{"formula": "CsRbSiS3", "sg": "C2/m, #12", "xc": "r2SCAN+rVV10 shifted to the HSE06 gap", "long-wavelength index of refraction": 1.90, "optical dielectric constant": 3.62, "refractive index at a wavelength of 589 nm": 1.95, "long-wavelength refractive-index anisotropy": 0.087, "Δn(589 nm)": 0.101, "Vd": 25}
{"formula": "KI", "sg": "Fm-3m", "xc": "r2SCAN+rVV10 shifted to the HSE06 gap", "long-wavelength index of refraction": 1.72, "optical dielectric constant": 2.97, "refractive index at a wavelength of 589 nm": 1.76, "Vd": 27, "absorption threshold for vertical transitions at α = 1 μm⁻¹ [eV]": 5.04, "computed offset of the absorption onset above the band gap [eV]": 0.01, "experiment": "refractive index = 1.6731 (at 546 nm, 293 K), electronic permittivity = 2.7"}